Simulation summary

compound & space group & case & functional & remark & result & expt. \\
\hline
La$_{2}$Cu$_{2}$V$_{3}$O$_{10}$ & I4/mmm, tetragonal & - & r2SCAN & - & net magnetic moment μ 0.18 μB/atom & - \\
LaTi$_{3}$Si$_{4}$ & Pm, monoclinic & (010) plane strained biaxially by -3.6%, remaining dimensions unchanged & revTPSS & - & electronic DOS in a window of about ±0.2 eV centered on the Fermi energy 0.560 states/eV per atom & - \\
SrTiO$_{3}$ (strontium titanium oxide) & P6$_{3}$/mmc, hexagonal & +1.2% (0001) biaxial strain & PBE & - & orientationally averaged effective hole mass (harmonic average) 1.545 m_0; ΔE vs. the undeformed cell 3.002 meV per atom; direction-averaged in-plane stress σ$_{ip}$ (positive for tension) 3.383 GPa & - \\
Mn$_{3}$Sn & I4/mmm, tetragonal & (001) plane strained biaxially by +3.6%, remaining dimensions unchanged & PBEsol & - & net magnetic moment μ 0.25 μB/atom & - \\
Hf$_{2}$TiSnS$_{8}$ & Cm, monoclinic & - & PBE+D3(BJ) & - & volume 21.1 A^3/atom & - \\
VO2(B) & C2/m & - & PBEsol & - & unit-cell edge length a 11.87 Å; b 3.702 Å; unit cell dimension c 6.317 Å; mass density 4.151 g/cm3; mean nearest-neighbour distance 1.804 Å; angle β between the conventional lattice vectors a and c 107.0 deg & a = 12.093, b = 3.702, c = 6.433 Å (on the paper's own axes), density 4.05 g/cm³ (VO2(B)) \\
monoclinic Nb$_{6}$C$_{5}$ & C2/m, monoclinic & ε = +2.4% along [100], all other strain components zero & PBE & - & electronic DOS in a window of about ±0.4 eV centered on the Fermi energy 0.362 states/eV per atom; ΔE vs. the undeformed cell 8.643 meV per atom; uniaxial stress σ (positive in tension) 9.616 GPa & - \\
RuCoSi2 & P4/mmm & - & TPSS & - & volume 11.5 A^3/atom & - \\
PbGe$_{9}$ & Imm2, orthorhombic & ε = -4.5% along [100], all other strain components zero & PBEsol & - & electronic DOS in a window of about ±0.2 eV centered on the Fermi energy 0.095 states/eV per atom; ΔE vs. the undeformed cell 18.05 meV per atom; uniaxial stress σ (positive in tension) -5.181 GPa & - \\
La$_{4}$Mn$_{3}$FeSi$_{4}$ & Pmm2, orthorhombic & - & PBE & doubtful: it includes the strain energy of another functional's geometry & formation energy per atom -0.50 eV atom⁻¹ & - \\
Mo$_{4}$S$_{3}$Te$_{5}$ & Pm, monoclinic & - & PET-OMAD-S+D3(BJ) (machine-learned potential) & - & wavenumber of the lowest-lying optical phonon at the Brillouin zone centre (negative if imaginary) 29.98 cm^-1 & - \\
In$_{3}$AlN$_{4}$ & Pm, monoclinic & +3% (001) biaxial strain & PBEsol+D3(BJ) & doubtful: the gap is so narrow that the bands may be inverted & orientationally averaged effective hole mass (harmonic average) 0.141 m_0 & - \\
PtIrAlAs & Pmn2$_{1}$, orthorhombic & - & PBE & without LO-TO splitting & highest optical phonon frequency at Γ 341 cm^-1 & - \\
NaBiHf$_{2}$O$_{6}$ & P4mm, tetragonal & - & mBJ & doubtful & orientationally averaged effective hole mass (harmonic average) 2.215 m_0 & - \\
TaNbCN & Pmm2 & -2% uniaxial strain along [010] & PBE & - & longest N–neighbour distance in the first coordination sphere 2.257 Å; average transverse strain 0.327 % & - \\
GeSi$_{2}$N$_{4}$ & Pm, monoclinic & - & GFN1-xTB (tight binding) & - & volume 11.8 A^3/atom & - \\